DFT (r2SCAN) run on Al1 Ba2 In3 Se4 Te4 (space group Pm) finished: calculated energy gap = 1.90 eV
HISS run on As2 Co1 Hf1 Sr1 (space group I-4m2) finished: calculated energy gap = 0.00 eV
DFT (PBEsol) run on Al4 Au1 Ga1 Sc1 (space group P4/mmm) finished: calculated energy gap = 0.00 eV
DFT-LDA run on rhombohedral LaGaO3 (space group R-3c) finished: calculated energy gap = 3.95 eV [observed: LaGaO3 (Pnma): band gap = 4.4 eV]
DFT-LDA run on Al1 B2 Fe1 O6 (space group R-3) (remark: not the ground state) finished: calculated energy gap = 0.84 eV
WC run on Ga1 Ru1 Sc1 (space group Cmcm) finished: calculated energy gap = 0.00 eV
hybrid DFT (HSE06) run on Cs1 Se3 Y1 Zn1 (space group Cmcm) finished: calculated energy gap = 3.12 eV [observed: band gap = 2.29 eV ((001) face, optical)]
hybrid DFT (HSE06) run on Co1 Fe1 La1 P2 (space group I-4m2) finished: calculated energy gap = 0.00 eV
DFT (PBEsol) run on Al3 As2 N1 (space group I-4m2), pressure: 8 GPa finished: calculated energy gap = 0.57 eV
sX-LDA run on CaLaRhNi (space group Amm2) finished: calculated energy gap = 0.00 eV
HISS+SOC run on Ag1 In3 La2 (space group P3m1) finished: calculated energy gap = 0.00 eV
hybrid DFT (HSE06) run on Ag1 Au2 Zn1 (space group R-3m), fixed Au2AgAl cell finished: calculated energy gap = 0.00 eV
DFT-LDA run on Ba2 S1 Se1 (space group R-3m), fixed Pb2SSe cell finished: calculated energy gap = 1.08 eV
HISS run on CuAl3N2S2 (space group P-4m2) finished: calculated energy gap = 2.45 eV
hybrid DFT (HSE06) run on chalcopyrite CdGeP2, +1% biaxial strain in (001), no Poisson relaxation finished: calculated energy gap = 1.52 eV [observed: unstrained CdGeP2 (I-42d): band gap = 1.8 eV]
HSEsol run on InGaBAs3 (space group Imm2) finished: calculated energy gap = 0.67 eV